ordered Zr1.5Ti0.5As (space group No. 31) | DFT-r2SCAN | calculated density: 6.91 g/cm3 | cohesive energy: 5.64 eV atom⁻¹ | DOS(EF): 0.524 per eV per atom
C2Cs2Pd (space group No. 164) | r²SCAN+rVV10 | volume per atom: 29 Å³ per atom; vs experiment: volume 29.02 Å³/atom (diffraction)
AlBaInSe4 (space group No. 40) | r²SCAN+rVV10 | E_hull (compound itself excluded from the hull): 10 meV per atom
AgF8Mo (space group No. 84) | r²SCAN+U | maximum local magnetic moment: 0.56 Bohr magnetons | saturation magnetic polarisation Js: 0.00 T | FM stabilisation energy against the most favourable competing order: -1 meV per magnetic atom
CoTiO2(OH)3 (space group P1) | r²SCAN+rVV10 | magnetic moment per atom: 0.0 Bohr magnetons per atom
KNiO2 (space group P2/m) | r²SCAN+rVV10 | volume per atom: 12 Å³ per atom
Cl4Li2Zn (space group No. 227) | DFT-r2SCAN | partial charge on chlorine from Bader analysis: -0.76 e
MnO7V2 (space group No. 148) | r²SCAN+U | volume per atom: 15 Å³ per atom
F2Li2MnO4S (space group No. 2) | DFT-r2SCAN | E_form: -2.3 eV atom⁻¹
Mn2AsCl (space group P4mm) | r²SCAN+U+rVV10 | magnetic moment per atom: 0.0 Bohr magnetons per atom
Li5V3O8 (space group C2) | r²SCAN+U | computed band gap: 0.8 eV
Cr2Li3O6Tc (space group No. 12) | r²SCAN+rVV10 | E_form: -2.2 eV atom⁻¹